tetragonal Ga4Sb2SnTe (I-42m, No. 121), at 8 GPa
functional: DFT-PBEsol
mean atomic volume: 26 Å³/atom

cubic Ag (Fm-3m, No. 225)
functional: optB86b-vdW
mean atomic volume: 17 Å³/atom
experiment: volume 17.05 Å³/atom (293 K, diffraction)

Cd2HgZnSTe3 (Amm2)
functional: DFT-r2SCAN
mean atomic volume: 31 Å³/atom

rhombohedral In2SSc2 (R-3m, No. 166), -1.5% uniaxial strain along [11-20]
functional: PET-MAD-S 1.6 (machine-learned potential)
mean atomic volume: 22 Å³/atom

cubic Co3Ni (Pm-3m, No. 221)
functional: N12
mean atomic volume: 10 Å³/atom

orthorhombic Al4NP3 (Amm2, No. 38)
functional: PET-OMAD-S (machine-learned potential)
mean atomic volume: 18 Å³/atom

monoclinic GaIn2N4Sc (C2/m, No. 12)
functional: DFT-r2SCAN
mean atomic volume: 12 Å³/atom

tetragonal BeHgTe4Zn2 (I-4, No. 82)
functional: PET-OMat-S (machine-learned potential)
mean atomic volume: 29 Å³/atom

rhombohedral GeSSc2Te3 (R3m, No. 160)
functional: rev-vdW-DF2
mean atomic volume: 27 Å³/atom

MgZnSn (P63/mmc)
functional: DFT-PBEsol
mean atomic volume: 20 Å³/atom

Ni4AlGe3 (Im-3m)
functional: PET-OMat-S (machine-learned potential)
mean atomic volume: 13 Å³/atom

orthorhombic HfN4VZr2 (Pmmm, No. 47)
functional: SevenNet-l3i5 (machine-learned potential)
mean atomic volume: 11 Å³/atom

tetragonal Ca4CdTe5 (I4/mmm, No. 139)
functional: DFT-r2SCAN
mean atomic volume: 32 Å³/atom

orthorhombic Pd2Si2TaTi (Amm2, No. 38)
functional: r2SCAN+rVV10
mean atomic volume: 15 Å³/atom

orthorhombic PRbSe3 (Immm, No. 71)
functional: MACE-MPA-0 (machine-learned potential)
mean atomic volume: 34 Å³/atom
experiment: PRbSe3 (P3121): volume 29.22 Å³/atom (100 K, diffraction)

cubic CaLaRh2 (Fm-3m, No. 225)
functional: r2SCAN+rVV10
mean atomic volume: 21 Å³/atom